DFT results

When orthorhombic WTa (space group No. 65) is calculated with GGA-PBEsol, the DOS within ~0.2 eV of EF is 0.752 states/eV per atom and the mean Fermi velocity ⟨vF⟩ is 6.381 10⁵ m/s.
When rhombohedral PbAl2ZrO6 (space group No. 155) is calculated with r²SCAN, the computed minimum direct energy gap is 3.077 eV.
We ran MACE-MPA-0 (machine-learned potential) on CoNiAl2 (space group P2/m) and found that its V/N is 12 A^3/atom.
We ran r²SCAN on monoclinic Cu2PdSn (space group No. 11) (+0.5% biaxial strain in the (001) plane) and found that its DOS within ~0.2 eV of EF is 0.338 states/eV per atom, its E_strain is 0.344 meV atom⁻¹ and its mean biaxial stress (tension positive) is 0.820 GPa.
We ran GGA-PBE on anatase TiO2 (space group No. 141) (at 12 GPa) and found that its V/N is 11 A^3/atom. In experiments on TiO2 (I41/amd) at ambient pressure, the volume is 11.37 Å³/atom (298 K, diffraction).
When orthorhombic GaAlPAs (space group No. 25) (+1% biaxial strain in the (001) plane, other dimensions held) is calculated with PBEsol+D3(BJ), the computed minimum direct energy gap is 1.314 eV.
When cubic perovskite PbSnO3 is calculated with GW (G0W0 from PBE), the computed minimum direct energy gap is 3.314 eV. As measured, PbSnO3 (Fd-3m) has a band gap of 2.8 eV (powder, UV-vis diffuse reflectance).
We ran GGA-PBE on a sheet of CaMg2Br6 and found that its computed minimum direct energy gap is 4.682 eV.
We ran GGA-PBEsol on monoclinic Pt3CoGeSi3 (space group No. 6) (at 16 GPa) and found that its V/N is 13 A^3/atom.
When cubic LiCu3O2 (space group No. 224) is calculated with GGA-PBEsol, the DOS within ~0.4 eV of EF is 0.769 states/eV per atom.
We ran GGA-PBE on L12 Mg3In (space group No. 221) (remark: doubtful) and found that its V/N is 23 A^3/atom.
When cubic GdIr4Sn12 (space group No. 204) is calculated with PBE+U, the E_form is -0.2 eV atom⁻¹.
We ran PBE+D3(BJ) on hexagonal WS2 (space group No. 194) (-2.4% uniaxial strain along [11-20]) and found that its directionally averaged hole effective mass (harmonic mean) is 0.666 m0, its E_strain is 8.332 meV atom⁻¹ and its uniaxial stress (+ tensile, − compressive) is -6.407 GPa. As measured, WS2 (single layer, P63/mmc) has a hole mass of 0.4 m_e (monolayer, film, 110 K, ARPES).
When tetragonal Ba2FeTaO6 (space group No. 123) (+3% biaxial strain in the (001) plane) is calculated with rSCAN (remark: not the ground state), the DOS within ~0.2 eV of EF is 0.091 states/eV per atom, the spin polarization around the Fermi energy is -52.86 % and the maximum site-projected spin moment is 4.055 Bohr magnetons.
We ran GW (G0W0 from PBE) on tetragonal MgHgS2 (space group No. 115) and found that its computed minimum direct energy gap is 1.982 eV.
We ran MACE-MPA-0 (machine-learned potential) on tetragonal RuCo2PtSi8 (space group No. 123) and found that its compression modulus is 165 GPa.
We ran GGA-PBEsol on hexagonal CuNi3In2 (space group No. 187) and found that its a-axis lattice constant is 5.085 Å, its c-axis lattice parameter is 4.118 Å, its density ρ is 8.451 g/cm3, its ⟨dNN⟩ is 2.486 Å, its minimum distance from In to its nearest neighbors is 2.543 Å and its maximum first-shell bond length around indium is 2.564 Å.
We ran Stillinger-Weber (force field) on an isolated sheet of WMoS4 (-1% uniaxial strain in its plane, at right angles to a shortest lattice vector) and found that its E_strain is 0.951 meV atom⁻¹ and its uniaxial stress (tension positive) is -1.105 N/m.
We ran GGA-PBEsol on rhombohedral InAlPAs (space group No. 160) (remark: without LO-TO splitting) and found that its highest Γ-point phonon frequency is 377 1/cm.
We ran DFT-LDA on tetragonal Cs2LiSbI6 (space group No. 123) and found that its V/N is 40 A^3/atom.
We ran r²SCAN on triclinic Ca4Mn2Fe7O17 (space group No. 1) and found that its maximum site-projected spin moment is 4.120 Bohr magnetons.
When orthorhombic HfSnS4 (space group No. 65) is calculated with PET-OMAD-S (machine-learned potential), the V/N is 22 A^3/atom.
We ran GGA-PBEsol on ilmenite-type ZnGeO3 (space group No. 148) (at 3 GPa) and found that its effective mass of electrons is 0.24 m0.
We ran revPBE on a sheet of TiSnS4 (+3% biaxial strain in its plane) and found that its computed VBM–CBM gap is 0.3 eV.
We ran GLLB-SC on tetragonal zircon BiVO4 (-2.4% uniaxial strain along [110]) and found that its directionally averaged hole effective mass (harmonic mean) is 0.896 m0.
When monoclinic GeMgO2 (space group No. 11) is calculated with GGA-PBEsol, the E_form is -1.8 eV atom⁻¹.
We ran GGA-PBEsol on trigonal Cr2WAlN4 (space group No. 156) (remark: doubtful) and found that its V/N is 9 A^3/atom.
We ran GFN1-xTB (tight binding) on trigonal B2NP (space group No. 156) (+0.5% uniaxial strain along [1-100]) and found that its minimum optical phonon frequency ω_min at the Γ point (imaginary modes negative) is 266.8 1/cm.
We ran GGA-PBEsol on tetragonal Zr4CP4 (space group No. 139) (-0.75% biaxial strain in the (001) plane) (remark: without LO-TO splitting) and found that its highest Γ-point phonon frequency is 423 1/cm.
When tetragonal Mg2Cu5 (space group No. 139) is calculated with optB88-vdW (remark: doubtful: it includes the strain energy of another functional's geometry), the E_form is -0.1 eV atom⁻¹.
We ran PET-OMat-S (machine-learned potential) on tetragonal SrTaO2Se (space group No. 123) and found that its V/N is 18 A^3/atom.
When monoclinic Ti4B3C (space group No. 6) (+2.4% biaxial strain in the (001) plane) is calculated with GGA-PBE, the DOS within ~0.2 eV of EF is 0.501 states/eV per atom, the E_strain is 17.21 meV atom⁻¹ and the mean biaxial stress (tension positive) is 10.80 GPa.